Compound; Symmetry; System; expt.; Functional; Remark; Result
Pd2Ni2GeSi3; Pm, no. 6; -; -; PET-OMat-S (machine-learned potential); -; "shear modulus (Hill average) 51.83 GPa; Young's modulus (Hill average) 138.6 GPa"
LaCo2Si; R-3m, no. 166; -; -; PW91; -; formation energy -0.5 eV per atom
aluminum tantalate; R-3m, no. 166; -; -; DFT (PBE); without LO-TO splitting; highest zone-center phonon frequency 681 cm⁻¹
ZnSnAs2; P-4m2; -; ZnSnAs2 (I-42d): formation enthalpy -58.6 kJ/mol, or -0.152 eV/atom; DFT (PBEsol); doubtful: it includes the strain energy of another functional's geometry; formation energy -0.1 eV per atom
Ge5Si3; Cm, no. 8; +4.5% uniaxial strain parallel to [100]; -; PET-MAD-S 1.6 (machine-learned potential); -; volume 22 Å³ per atom
rock-salt SiC; Fm-3m; +1.2% uniaxial strain along [111]; -; PET-OMat-S (machine-learned potential); -; "energy relative to the unstrained cell 2.947 meV/atom; uniaxial stress, positive in tension 9.207 GPa"
K2NiF4-type Ba2ZrS4; -; under biaxial strain of +1% in the (001) plane; -; DFT (PBE); -; calculated smallest direct gap 0.718 eV
W3MoO12; I4mm; -0.8% uniaxial strain along [110]; -; DFT (PBEsol); doubtful; mean electron effective mass 0.23 electron masses
CaCo2SnO6; R32, no. 155; -; -; DFT (PBEsol); -; "density 6.317 g/cm³; mean distance to the nearest neighbour 1.940 Å; lattice constant a 5.263 Å; lattice constant c 12.25 Å; mean distance from the Sn site to its 3 nearest neighbours 2.071 Å"
Pt7NiGe2Si6; Pm, no. 6; +0.8% uniaxial strain parallel to [100]; -; DFT (LDA); -; "lattice constant a 8.166 Å; lattice constant b 3.569 Å; lattice constant c 8.109 Å; density 12.24 g/cm³; mean distance to the nearest neighbour 2.391 Å; shortest distance from Ni to its first shell of neighbours 2.346 Å"
HfGeSi2O8; Immm, no. 71; -; -; DFT (PBEsol); without LO-TO splitting; highest zone-center phonon frequency 913 cm⁻¹
Hf2SSe3; P3m1; -; -; r²SCAN+rVV10; -; "shear modulus (Hill average) 25.38 GPa; Young's modulus (Hill average) 61.75 GPa; elastic constant C11 134.7 GPa; elastic constant C12 26.84 GPa; elastic constant C13 8.72 GPa"
Al2PSb; R3m; -3% uniaxial strain along [0001]; -; DFT (PBE); -; "hole mass (harmonic mean over directions) 0.227 m_e; energy relative to the unstrained cell 8.267 meV/atom; uniaxial stress, positive in tension -3.474 GPa"
Hg6SSe5; R3, no. 146; fixed Cd6SSe5 cell; -; DFT (PBEsol); -; "shear modulus (Hill average) 12.91 GPa; Young's modulus (Hill average) 36.00 GPa; elastic constant C11 74.86 GPa; elastic constant C12 51.46 GPa; elastic constant C13 42.83 GPa; elastic constant C33 86.57 GPa"
manganese telluride; P6_3/mmc, no. 194; -; -; DFT (r2SCAN); -; net magnetic moment 1.6 μB per atom
Sn3SiO8; Cmmm, no. 65; under biaxial strain of +3% in the (100) plane, other dimensions fixed; -; DFT (PBE); -; mean electron effective mass 0.16 electron masses
rock-salt yttrium arsenide; -; under uniaxial strain of -2.25% in the [001] direction, other dimensions fixed; -; DFT (PBE); -; "density of states within about 0.2 eV of the Fermi level 0.112 states/eV per atom; energy relative to the unstrained cell 7.688 meV/atom; uniaxial stress, positive in tension -4.602 GPa"
Co5Pt2Cu; P3m1; -; -; EAM (force field); -; volume 12 Å³ per atom
Fe2Co3PtNi6; Pm; +1% biaxial strain in the (010) plane; -; SevenNet-0 (machine-learned potential); -; volume 11 Å³ per atom
SnCdSeTe; R3m; on the lattice of SnZnSeTe; -; PBE+D3(BJ); -; "density of states within about 0.2 eV of the Fermi level 0.182 states/eV per atom; mean Fermi velocity 2.960 10⁵ m/s"
Sc3In2N5; R-3m, no. 166; under 8 GPa pressure; -; DFT (PBEsol); -; change in volume -3.629 %
Pd3NiTe4; R3m, no. 160; -; -; rev-vdW-DF2; -; volume 22 Å³ per atom
CsCl-type nickel monoaluminide; -; fixed RuAl cell; -; DFT (LDA); -; "mean distance to the nearest neighbour 2.558 Å; mean distance from the Ni site to its 8 nearest neighbours 2.558 Å"
InGaSe2; R3m, no. 160; under biaxial strain of +2% in the (0001) plane; -; PBEsol+D3; -; "energy relative to the unstrained cell 5.382 meV/atom; mean in-plane stress, positive in tension 1.737 GPa"
SnBeS2; Cm, no. 8; -; -; PBE+D3(BJ); without LO-TO splitting; highest zone-center phonon frequency 562 cm⁻¹
Ge2In2STe4; Cm, no. 8; under 8 GPa pressure; -; DFT (PBEsol); -; volume 24 Å³ per atom
LaNbO4; I41/a; +1.5% biaxial strain in the (001) plane; unstrained LaNbO4 (C2/c): volume 13.85 Å³/atom (diffraction); PET-MAD-S 1.6+D3(BJ) (machine-learned potential); -; volume 14 Å³ per atom
LaNiGa2; Cmmm; at 6 GPa; -; DFT (r2SCAN); -; volume 19 Å³ per atom
GeSiO4; P-42_1m, no. 113; -; -; LAK; -; volume 9 Å³ per atom
silica; Cc, no. 9; -1.2% uniaxial strain parallel to [010]; unstrained SiO2 (Cc): volume 14.65 Å³/atom (diffraction); rev-vdW-DF2; -; volume 14 Å³ per atom
KCuTiN2; P-4m2, no. 115; under biaxial strain of +1% in the (001) plane, other dimensions fixed; -; PBE0; -; calculated band gap 2.7 eV
In2GaAl2P5; Cm, no. 8; under biaxial strain of +1.5% in the (100) plane; -; MACE-MPA-0 (machine-learned potential); -; volume 23 Å³ per atom